Simulation summary

compound  space group  case  experiment  method  remark  result
CoNiSi4  P4/mmm, #123  +1.5% (001) biaxial strain  -  PBE  -  relative change in the (001) interplanar spacing -1.617 %
ScPb2BiO6  Fm-3m, #225  -  -  r2SCAN  without LO-TO splitting  maximum zone-center phonon frequency (no LO-TO splitting) 764 cm^-1
BaSrZr2O6  Fm-3m  -  -  PW91  -  calculated band-gap energy 3.4 eV
PtSn2  P31m, #157  -  -  LDA  -  average DOS within approximately ±0.4 eV of the Fermi level 0.439 states/eV per atom
HFeSe2  Pnnm  -  -  PBE  -  largest on-site spin moment 0.821 Bohr magnetons
SnGeSi2O8  P2/m, #10  -1.2% (001) biaxial strain  -  PBE  -  volume 9 Å³ per atom
NbPtS2Se2  P2/m, #10  -  -  PBE+D3(BJ)  -  volume 20 Å³ per atom
6H-ZnS  -  -1.5% uniaxial deformation along [0001]  -  PBE  -  E_strain 1.633 meV per atom; uniaxial normal stress (compression negative) -1.727 GPa
Pb2CGe  R3m, #160  -  -  PET-OMat-S (machine-learned potential)  without LO-TO splitting  maximum zone-center phonon frequency (no LO-TO splitting) 414 cm^-1
Pt2Ni2SiGe3  Pm, #6  -3% (001) biaxial strain  -  PET-OMat-S (machine-learned potential)  -  volume 15 Å³ per atom
BiAsSe2Te  R3m, #160  -  -  PBEsol  -  harmonic mean of the directional hole effective masses 0.161 m0
TiVSi4  Amm2, #38  -  -  r2SCAN  -  theoretical density 4.327 g/cm3; average nearest-neighbour interatomic distance 2.468 Å; unit-cell edge length a 3.554 Å; b-axis lattice constant 3.461 Å; unit-cell edge length c 13.18 Å; mean distance d_avg of the 10 nearest atoms from the V site 2.595 Å
La4PdNiO8  C2/m, #12  at 4.5 GPa  -  HSE06  not the ground state  largest on-site spin moment 1.646 Bohr magnetons
SrPbSiGeO6  Pmmm, #47  +3% (001) biaxial strain  -  PBEsol  -  calculated band-gap energy 0.0 eV
PbSnO2  P4mm, #99  -  -  LDA  -  calculated minimum direct band gap 1.640 eV
NaTiAs  P4/nmm, #129  constrained to the NaMnAs lattice  -  PBEsol  -  B0 68 GPa
LuScTa2O8  Cm, #8  -3% [100] uniaxial strain, lateral dimensions fixed  -  PBE  -  E_strain 10.72 meV per atom; uniaxial normal stress (compression negative) -7.589 GPa
In5BN6  R3, #146  -  -  PBEsol  doubtful: the gap is so narrow that the bands may be crossed or inverted  calculated minimum direct band gap 0.163 eV
Hf2SnSiO8  I-4m2  -1.2% uniaxial strain along [110]  -  r2SCAN  -  E_strain 0.723 meV per atom; uniaxial normal stress (compression negative) -1.607 GPa
Bi2Te3  Pnma, #62  -  Bi2Te3 (R-3m): volume 33.95 Å³/atom (diffraction)  PET-OMAD-S+D3(BJ) (machine-learned potential)  -  volume 31 Å³ per atom
ScNbH2  Pmmm  +3.6% biaxial strain in the (100) plane, other dimensions held  -  PBE  -  average nearest-neighbour interatomic distance 1.990 Å; min. Sc–1NN distance 2.077 Å; maximum first-shell Sc–neighbour separation r_max 2.077 Å
t-ZrO2  -  -1% uniaxial deformation along [001]  -  PBEsol  -  frequency of the lowest Γ-point optical mode (negative values denote imaginary frequencies) 124.9 cm^-1
LaRu2Ge2  I4/mmm  +2% biaxial strain in the (110) plane, other dimensions held  -  PBEsol  without LO-TO splitting  maximum zone-center phonon frequency (no LO-TO splitting) 278 cm^-1
Ga2PBi  R3m, #160  -1% uniaxial deformation along [0001]  -  PBE+D3  -  average DOS within approximately ±0.2 eV of the Fermi level 0.155 states/eV per atom; mean Fermi speed 4.232 10⁵ m/s
rock-salt LaN  Fm-3m, #225  -  volume 18.62 Å³/atom (diffraction)  SevenNet-l3i5 (machine-learned potential)  -  volume 19 Å³ per atom
chalcopyrite ZnGeAs2  -  -3% uniaxial deformation along [001]  -  BLYP  -  frequency of the lowest Γ-point optical mode (negative values denote imaginary frequencies) 72.97 cm^-1
PbCdSeTe  R3m, #160  +1.6% uniaxial deformation along [0001]  -  PBEsol0  -  calculated band-gap energy 1.1 eV
Fe  I4/mmm, #139  +0.8% uniaxial deformation along [100]  unstrained Fe (Im-3m): volume 11.64 Å³/atom (10 K, diffraction)  PBE  -  volume 11 Å³ per atom
NaAsSe2  R-3m, #166  -  -  r2SCAN  -  theoretical density 4.608 g/cm3; average nearest-neighbour interatomic distance 2.788 Å; unit-cell edge length a 3.914 Å; unit-cell edge length c 20.85 Å; mean distance d_avg of the 6 nearest atoms from the Na site 2.992 Å
Pb2ScTaO6  P4/mmm, #123  -  -  PBEsol  doubtful  effective mass of electrons 0.43 m0
ZrTaN2  P-6m2, #187  -  -  LDA  without LO-TO splitting  maximum zone-center phonon frequency (no LO-TO splitting) 678 cm^-1
In  Fm-3m, #225  -  In (I4/mmm): volume 26.02 Å³/atom (diffraction)  r2SCAN  -  volume 26 Å³ per atom